Crystal & Space group & Case & Theory & Remark & Result & expt. \\
\hline
ZrMoN2(11-20) surface & P-6m2 & 5.9 Å film & PET-MAD-S 1.6 (machine-learned potential) & - & surface energy σ 2.37 J/m^2 & - \\
β-Nb2N & P-31m & neutral O interstitial (O_{i}), 27-atom cell, N-rich & PBEsol & - & defect formation energy -1.57 eV & - \\
Te5Se(100) surface & C2 & 17.6 Å film & r2SCAN+rVV10 & - & computed minimum vertical band gap 0.826 eV & - \\
Cd2ZnTe3(010) surface & Imm2 & 20.2 Å film & optB88-vdW & - & electron affinity 4.00 eV & - \\
CsCl-type PdCu & - & neutral Pd antisite on the Cu site (PdCu), 32-atom cell & r2SCAN & doubtful & DOS near E_F (about ±0.4 eV) 0.634 states/eV per atom & - \\
PtCu6(100) surface & C2/m & 4.3 Å film & PET-OMAD-S (machine-learned potential) & - & surface energy σ 1.78 J/m^2 & - \\
hexagonal Gd2O3(0001) surface & - & 11.5 Å film & r2SCAN & - & electron affinity 1.83 eV & Gd2O3 (Ia-3): electron affinity 2.5 eV \\
PbBr2 & P3m1 & - & rVV10 & - & cell volume per atom 35.5 Å^3/atom & PbBr2 (Pnma): volume 30.32 Å³/atom (diffraction) \\
NaBaPdH3 & P63/mmc & - & PBE & - & formation energy from the elements -0.41 eV/atom & - \\
NbCo2Al(110) surface & P4/mmm & 5.9 Å film & PBEsol & - & surface energy σ 2.49 J/m^2 & - \\
cubic diamond (C) & - & substitutional Al dopant (AlC), 1 in 54 & SCAN & - & computed largest eigenvalue gap in the neighborhood of the Fermi level 3.630 eV; computed energy gap between occupied and unoccupied states 0.000 eV & undoped C (diamond, Fd-3m): band gap 5.5 eV \\
LaRu2Si2 & I4/mmm & - & SevenNet-l3i5 (machine-learned potential) & - & cell volume per atom 17.9 Å^3/atom & - \\
In3Ga4AlP8 & Pm & Ru-for-Ga substitution (RuGa) (site 2 of 4), 1 in 8 & HSE06+D3(BJ) & - & computed energy gap between occupied and unoccupied states 0.000 eV & - \\
HfZr2TiO8 & I-42m & - & PBEsol & - & highest Γ-point phonon frequency of the simulation cell 733.7 1/cm; E_mix (ref. Zr3TiO8 and Hf3TiO8, both I-42m) -0.379 meV per atom & - \\
CsCl-type RuAl & - & Fe-for-Ru substitution (FeRu), 1 in 16 & PBEsol & - & DOS near E_F (about ±0.4 eV) 0.716 states/eV per atom; electron spin polarization in an energy window around E_F -9.98 %; total spin moment per cell 3.278 Bohr magnetons; highest spin magnetic moment among all atomic sites 2.254 Bohr magnetons & - \\
TaMnGe4(100) surface & C2/m & 4.1 Å film & PET-OMat-S (machine-learned potential) & - & surface energy σ 0.89 J/m^2 & - \\
Ta3MoSe5S3 & - & 2D sheet & PBEsol & - & mean nearest-neighbor separation 2.480 angstrom; vertical height h between the lowest and highest atoms 3.466 angstrom; cell parameter a 6.686 angstrom; length of lattice vector b 6.691 angstrom; average distance from Mo to its 6 nearest neighbors 2.507 angstrom; average distance from Ta to its 6 nearest neighbors 2.528 angstrom & - \\
MgSn3O4 & I4mm & 2D sheet, 1 layer & LDA & doubtful: it includes the strain energy of another functional's geometry & formation energy from the elements -1.68 eV/atom & - \\
TiMo7N8 & P3m1 & P-for-N substitution (PN) (site 2 of 4), 1 in 16 & PBEsol & doubtful: it includes the strain energy of another functional's geometry & ΔE_sub 2.34 eV & - \\
Sb8Se3S9 & Pm & - & r2SCAN & doubtful: it includes the strain energy of another functional's geometry & E_mix (ref. Sb2Se3 and Sb2S3, both Pnma) 2.145 meV per atom & - \\
NaCl-type GdN(110) surface & - & 7.0 Å film & PBEsol & - & electron affinity 1.93 eV & - \\
NbSnS3Se & Cm & 2D sheet, 1 layer & r2SCAN+D3(BJ) & - & cleavage energy 0.33 J/m^2 & - \\
InAlNSb & R3m & O-for-N substitution (ON), 1 in 7 & LDA & - & ΔE_sub -2.51 eV & - \\
BiSeCl(010) surface & Pnma & 8.3 Å film & PBE & - & mean nearest-neighbor separation 2.663 angstrom; vertical distance between the film's topmost and bottommost nuclei 6.498 angstrom; separation of the closest pair of atoms 2.611 angstrom & - \\
BiFe2AlO6 & R3 & neutral Li interstitial (Li_{i}), 40-atom cell & r2SCAN0 & - & computed energy gap between occupied and unoccupied states 1.982 eV; total spin moment per cell 1 Bohr magnetons; highest spin magnetic moment among all atomic sites 4.007 Bohr magnetons & - \\
LiBi4Sb4InTe14 & P2/m & - & r2SCAN+D3(BJ) & doubtful: it includes the strain energy of another functional's geometry & formation energy from the elements -0.26 eV/atom & - \\
NbW2Mo2 & I4mm & - & r2SCAN & - & DOS near E_F (about ±0.4 eV) 0.407 states/eV per atom & - \\
CsHgSbSe2S & Cmc2_1 & - & LDA & - & average distance from S to its 3 nearest neighbors 2.667 angstrom & - \\
Al2AsSb & R3m & - & PBE & - & computed bandgap energy 0.36 eV & - \\
Hf2Zr4CN5 & P3m1 & neutral N-site vacancy (VN) (site 5 of 5), 36-atom cell & PBE & - & DOS near E_F (about ±0.4 eV) 0.277 states/eV per atom & - \\
ilmenite-type MgSnO3(11-20) surface & - & 8.0 Å film & revPBE+D3(BJ) & doubtful: it includes the strain energy of another functional's geometry & surface energy σ 1.96 J/m^2 & - \\
AuAsP2Se7 & C2 & - & PET-OMat-S+D3(BJ) (machine-learned potential) & - & cell volume per atom 26.3 Å^3/atom & - \\